DFT results

| compound | symmetry | system | method | remark | result | observed |
|---|---|---|---|---|---|---|
| Hf2VC | P63/mmc | - | DFT-r2SCAN | - | formation energy -0.3 eV/atom | - |
| Mg$_{2}$CdHgTe$_{4}$ | P3m1 | biaxial ε$_{∥}$ = +2%, (0001) plane | WC | - | volume 35 Å³/atom | - |
| CaPN | P2$_{1}$/m | lattice fixed to that of CaAsN | DFT-HSE06 | without LO-TO splitting | highest zone-center phonon frequency 918 cm-1 | - |
| TlPS$_{2}$TeSe | P1 | - | SCAN | doubtful | mean electron effective mass 0.34 m_e | - |
| AuCoO$_{2}$ | P6$_{3}$/mmc | - | DFT-HSE06 | - | lowest optical phonon at the zone centre (negative if imaginary) 61.16 cm⁻¹ | - |
| TaFe$_{4}$Pd | F$\bar{4}$3m | - | DFT-HSE06 | - | bulk modulus 161 GPa | - |
| Mo$_{3}$B$_{4}$ | Immm | - | DFT (LDA) | - | calculated band gap 0.0 eV | - |
| Mg$_{2}$ScAu | P4mm | - | DFT-r2SCAN | - | density of states within about 0.2 eV of the Fermi level 0.413 states/eV per atom; Drude plasma energy (mean over directions) 4.793 eV; Drude plasma energy (in the basal plane) 4.776 eV; Drude plasma energy (along c) 4.829 eV; resistivity times mean free path, ρλ (mean over directions) 14.25 10⁻¹⁶ Ω m²; resistivity times mean free path, ρλ (in the basal plane) 14.58 10⁻¹⁶ Ω m² | - |
| Li$_{5}$CuO$_{4}$ | C2/m | biaxial ε$_{∥}$ = -0.5%, (100) plane | DFT-HSE06 | without LO-TO splitting | highest zone-center phonon frequency 656 cm-1 | - |
| Cu$_{2}$MnGeSe$_{3}$Te | Cm | - | vdW-DF | - | calculated band gap 0.0 eV | - |
| PbCd$_{4}$SeTe$_{4}$ | I4/mmm | - | DFT-PBEsol | - | volume 27 Å³/atom | - |
| AgAuCuSbTe$_{4}$ | P222 | - | DFT-r2SCAN | - | lowest optical phonon at the zone centre (negative if imaginary) 29.01 cm⁻¹ | - |
| BaSrGe$_{4}$Sb$_{4}$ | P2/m | - | rVV10 | doubtful: differences from other cells or methods may come from unequal k-meshes, smearings or other settings | lowest optical phonon at the zone centre (negative if imaginary) 39.74 cm⁻¹ | - |
| BaPd$_{2}$Pt$_{2}$Ag | Imm2 | - | DFT-r2SCAN | - | density of states within about 0.2 eV of the Fermi level 0.512 states/eV per atom | - |
| Sc$_{2}$PdAg | P4/mmm | - | DFT-r2SCAN | - | phonon-limited resistivity at 300 K 17 μΩ cm | - |
| antiperovskite Sc3InN | Pm-3m | - | DFT-r2SCAN | - | volume 18 Å³/atom | volume = 17.60 Å³/atom (diffraction) |
| HfGe | Fm-3m | - | DFT-r2SCAN | - | highest zone-centre vibration of the computed cell 221.7 cm⁻¹; Poisson's ratio (Hill average) 0.302; longitudinal speed of sound in a polycrystal 4.353 km/s; transverse speed of sound in a polycrystal 2.318 km/s; elastic Debye temperature 285.2 K | - |
| YRhAu$_{2}$ | I4/mmm | - | DFT-PBEsol | - | phonon-limited resistivity at 300 K 14 μΩ cm | - |
| K$_{6}$O$_{2}$S | P$\bar{3}$1m | P = 1.5 GPa | DFT-HSE06 | without LO-TO splitting | highest zone-center phonon frequency 321 cm-1 | - |
| Cd$_{3}$Sn$_{2}$Se$_{2}$Te$_{3}$ | R3m | - | DFT-PBEsol | - | density of states within about 0.2 eV of the Fermi level 0.193 states/eV per atom | - |
| Hf$_{2}$W$_{3}$Mn | R$\bar{3}$m | - | DFT-r2SCAN | - | lowest optical phonon at the zone centre (negative if imaginary) 114.8 cm⁻¹ | - |
| PbNbO$_{3}$ | Pm$\bar{3}$m | - | DFT (LDA) | - | lowest optical phonon at the zone centre (negative if imaginary) 62.93 cm⁻¹ | - |
| Cd$_{7}$Se$_{5}$Te$_{2}$ | R$\bar{3}$m | - | DFT-PBEsol | - | volume 24 Å³/atom | - |
| Mo3Ni2 | C2/m | - | DFT-r2SCAN | - | volume 13 Å³/atom | - |
| Sr2Ru2NiIrAs4 | C222 | - | DFT-r2SCAN | - | density of states within about 0.2 eV of the Fermi level 0.550 states/eV per atom | - |
| Ba$_{3}$SrZn$_{2}$P$_{2}$Sb$_{2}$ | Pm | - | DFT-HSE06 | - | calculated band gap 1.0 eV | - |
| SrCaAu$_{2}$P$_{2}$ | P$\bar{3}$m1 | - | PET-MAD-S 1.6 (machine-learned potential) | - | volume 22 Å³/atom | - |
| SrAgBi | I4$_{1}$md | - | DFT-r2SCAN | - | lattice constant a 4.720 Å; lattice constant c 16.99 Å; density 7.097 g/cm³; mean distance to the nearest neighbour 3.054 Å; shortest distance from Bi to its first shell of neighbours 2.775 Å; longest distance from Bi to its first shell of neighbours 2.789 Å | - |
| Ta2C | Fd-3m | - | r2SCAN+SOC | - | formation energy -0.6 eV/atom | Ta2C (P-3m1): formation enthalpy = -0.6924 eV/atom (powder, 298 K, torsion-effusion CO equilibrium pressures at 1740-1900 K) |
| Ta$_{10}$NbV | C2/m | - | PET-OMat-S (machine-learned potential) | - | formation energy 0.0 eV/atom | - |
| LuRhF6 | R-3 | - | WC | - | calculated smallest direct gap 1.879 eV | - |
| LaInZnSn | Pmmm | - | DFT-r2SCAN | - | formation energy -0.5 eV/atom | - |